According to DFT (PBEsol), Au2Ga2TeSe3 (space group C2) has an enthalpy of formation of -0.3 eV/atom.
At the DFT-LDA level, monoclinic IrAl3 (space group P2/c) (remark: doubtful: it includes the strain energy of another functional's geometry) shows an enthalpy of formation of -0.5 eV/atom.
According to RPA@r²SCAN, cubic NbSi (space group Pm-3m) has an enthalpy of formation of -0.1 eV/atom.
According to r2SCAN meta-GGA, orthorhombic BaSnO3 (space group Imma) has an enthalpy of formation of -2.5 eV/atom.
At the HSE06 hybrid DFT level, cubic HfZr3O (space group Pm-3m) (remark: doubtful: it includes the strain energy of another functional's geometry) shows an enthalpy of formation of -1.1 eV/atom.
At the DFT (PBEsol) level, tetragonal Ni8B3C (space group P422) shows an enthalpy of formation of -0.2 eV/atom.
According to PET-MAD-S 1.6 (machine-learned potential), rhombohedral Mg6ZnSe3Te4 (space group R3m) has an enthalpy of formation of -1.2 eV/atom.
At the DFT (PBEsol) level, tetragonal AgInGeO4 (space group I-4) shows an enthalpy of formation of -1.2 eV/atom.
According to PBEsol+SOC, SrLaPt2P2 (space group P-3m1) (remark: doubtful: it includes the strain energy of another functional's geometry) has an enthalpy of formation of -1.3 eV/atom.
At the vdW-DF2 level, trigonal InGa4AlSb6 (space group P3m1) shows an enthalpy of formation of -0.2 eV/atom.
At the HSE06 hybrid DFT level, hexagonal Ti2VC2Si (space group P63mc) (remark: doubtful: it includes the strain energy of another functional's geometry) shows an enthalpy of formation of -0.9 eV/atom.
At the DFT (PBEsol) level, hexagonal La2Ni2GaAs (space group P-6m2) shows an enthalpy of formation of -0.8 eV/atom.
According to PBEsol+D3(BJ), CsZnI3 (space group Cmc21) (remark: doubtful: it relaxed to a cell whose proportions differ from the given one's by over 8%) has an enthalpy of formation of -1.3 eV/atom.
According to TM, hexagonal YHCl2 (space group P63/mmc) (remark: doubtful: it includes the strain energy of another functional's geometry) has an enthalpy of formation of -1.9 eV/atom.
When Ti2N (P42/mnm) is measured, the formation enthalpy is -397.4 kJ/mol (handbook value quoted as experimental). At the SCAN level, orthorhombic Ti2N (space group Cmcm) (remark: doubtful: it includes the strain energy of another functional's geometry) shows an enthalpy of formation of -1.5 eV/atom.
At the r²SCAN+D3(BJ) level, trigonal ordered CdSe0.625Te0.375 (space group P3m1) (remark: doubtful: it includes the strain energy of another functional's geometry) shows an enthalpy of formation of -0.6 eV/atom.
At the r²SCAN+D3(BJ) level, triclinic MgSb2F12 (space group P-1) shows an enthalpy of formation of -2.8 eV/atom.
According to r2SCAN meta-GGA, tetragonal Ti3WIn2 (space group P4/mmm) has an enthalpy of formation of -0.2 eV/atom.
At the BLYP level, tetragonal SrIr2In2 (space group I4/mmm) shows an enthalpy of formation of -0.4 eV/atom.
At the r2SCAN meta-GGA level, hexagonal CaGe2Si2 (space group P63/mmc) (remark: doubtful: it includes the strain energy of another functional's geometry) shows an enthalpy of formation of -0.1 eV/atom.
According to vdW-DF2, tetragonal HfNi2Si2 (space group I4/mmm) has an enthalpy of formation of -0.5 eV/atom.
At the HSE06 hybrid DFT level, tetragonal CsLiHgSe2 (space group I-4m2) shows an enthalpy of formation of -1.0 eV/atom.
At the r²SCAN+D3(BJ) level, monoclinic TiSnPt2S7Te (space group Cm) shows an enthalpy of formation of -0.7 eV/atom.
At the r2SCAN meta-GGA level, monoclinic HfMoTi2Si4 (space group Pm) shows an enthalpy of formation of -0.6 eV/atom.